Computed values

With r2SCAN+rVV10, we obtain for PtRhSe4 in #10 a real part of the dielectric constant at a wavelength of 633 nm of 7.2 and an absorptive part ε2 of the complex permittivity for 633 nm light of 19.
Calculations on CsTl(HF2)2 in #97 with DFT (r2SCAN) yield an E_above_hull of 15 meV atom⁻¹, a cohesive energy of 3.48 eV/atom, a density of 5.13 g/cm3 and a ΔEf with SOC of -2.083 eV/atom.
With DFT (r2SCAN), we obtain for Ni5S8 in #216 a formation energy per atom of -0.40 eV/atom.
With r2SCAN+U, we obtain for K2Cu(CO3)2 in #43 a mean K Bader volume of 19.7 Å^3, a mean Cu Bader volume of 12.3 Å^3, a mean C Bader volume of 3.0 Å^3 and a mean O Bader volume of 15.7 Å^3.
Calculations on Sc3HfSb4 in #65 with r2SCAN+rVV10 yield a reflectance at a wavelength of 450 nm of 43 %, a reflectance at a wavelength of 550 nm of 45 %, a reflectance at a wavelength of 633 nm of 42 % and a reflectance at a wavelength of 650 nm of 42 %.
Calculations on LiPa5Se8 in #82 with DFT (r2SCAN) yield a density of states at the Fermi energy of 0.50 per eV per atom.
Calculations on Fe2P2O7·2H2O in #14 with r2SCAN+U yield a net magnetization of 0.00 μB per atom.
Calculations on MgGeP2 (magnesium germanium diphosphide) in #115 with DFT (r2SCAN) yield an average partial charge on magnesium by Bader partitioning of 1.62 e, an average partial charge on germanium by Bader partitioning of 0.79 e and an average partial charge on phosphorus by Bader partitioning of -1.20 e.
With DFT (r2SCAN), we obtain for TlScSb2O8 in #65 a conduction-band density-of-states effective mass of 0.30 m_0, a NC (300 K) of 4.1e+18 cm^-3, a gap to the next-higher conduction band of 2.54 eV, an effective mass of holes of 2.0 m_0, a valence band DOS mass of 2.1 m_0 and a VB effective density of states at 300 K of 7.7e+19 cm^-3.
Calculations on La4InGa2 in R-3m with DFT (r2SCAN) yield a plasma energy ħω_p of 2.55 eV, a root-mean-square Fermi velocity of 2.67 ×10⁵ m/s, a ρ0 × λ of 21.7 ×10⁻¹⁶ Ω m², a lowest plasma frequency ωp of 2.37 eV, a max. plasma freq. of 2.64 eV and a ρλ along the most favorable axis of 20.7 ×10⁻¹⁶ Ω m².
Calculations on SrPd2GeSi in #129 with DFT (r2SCAN) yield a PDOS(EF) of strontium 4d orbitals per eV per atom of Sr of 0.42, a PDOS(EF) of palladium 4d orbitals per eV per atom of Pd of 0.27, a PDOS(EF) of germanium 4s orbitals per eV per atom of Ge of 0.061, a PDOS(EF) of germanium 4p orbitals per eV per atom of Ge of 0.47 and a PDOS(EF) of silicon 3p orbitals per eV per atom of Si of 0.59.
With DFT (r2SCAN), we obtain for VCrFeSi in #216 a net magnetization of 0.25 μB per atom.
Calculations on Sc4RhCu2Al in #166 with DFT (r2SCAN) yield an interband contribution to ε2 at 3 eV of 11 and an interband contribution to ε2 at 5 eV of 11.
With hybrid DFT (HSE06), we obtain for C14H2F10N2 in #14 a computed energy band gap of 3.29 eV.
With r2SCAN+U shifted to the HSE06 gap, we obtain for Sr2LaFe3O9 in #164 a computed absorption onset relative to the band gap of 0.03 eV, an energy at which direct absorption first reaches 10 per micrometre of 0.71 eV, an optical absorption coefficient for vertical transitions at a wavelength of 589 nm of 53 per μm and an ideal solar cell efficiency η (thickness L = 0.5 μm, direct absorption) of 20.5 %.
With r2SCAN+rVV10, we obtain for Tl3MgIn3Br8 in R-3m an atomic volume of 36.8 Å³ per atom.
Calculations on La2Cu4Ga3Ge in #115 with DFT (r2SCAN) yield an unscreened plasma energy of the conduction electrons of 4.46 eV, a smallest eigenvalue of the unscreened plasma frequency tensor of 3.24 eV, an energy of the lowest-lying plasmon of 13.37 eV, a plasmonic quality factor −ε1/ε2 at 633 nm of 0.36, an opaque-surface solar absorptance α_sol of 38 % and a VLT (10 nm film) of 30 %.
With DFT (r2SCAN), we obtain for VZn3 in #123 an atomic volume of 13.9 Å³ per atom. Experiment gives VZn3 (Pm-3m) a volume of 14.24 Å³/atom (diffraction).
Calculations on Rb2TlGaBr4 in #10 with r2SCAN+rVV10 yield a computed direct band gap with SOC of 3.24 eV.
With DFT (r2SCAN), we obtain for WNi5Rh6 in C2/m a ρ × λ (worst axis) of 11.3 ×10⁻¹⁶ Ω m² and a degree of spin polarization of the current of 0.0 %.
Calculations on Pd2PoO4 in #88 with DFT (r2SCAN) yield a m* of holes parallel to the (001) plane of 0.87 m_0 and a hole effective mass along [001] of 32 m_0.
Calculations on C8H8Cu2Mo4N4O13 in #2 with DFT (r2SCAN) yield a band gap Eg neglecting spin-orbit coupling (r2SCAN) of 0.92 eV.
Calculations on AgCu3Ta4O12 in Im-3 with DFT (r2SCAN) yield an effective mass of electrons of 0.60 m_0.
Calculations on BaAg2GeSe2S2 in #5 with r2SCAN+rVV10 yield an electric field gradient Vzz at Ag of 11.2 ×10²¹ V/m², an asymmetry parameter of the electric field gradient at Ag of 0.03, an electric field gradient Vzz at Ba of -2.48 ×10²¹ V/m², an asymmetry parameter of the electric field gradient at Ba of 0.23, an absolute value of eQV_zz/h at the barium nucleus of 14.2 MHz and a frequency of the uppermost Ba NQR line of 7.14 MHz.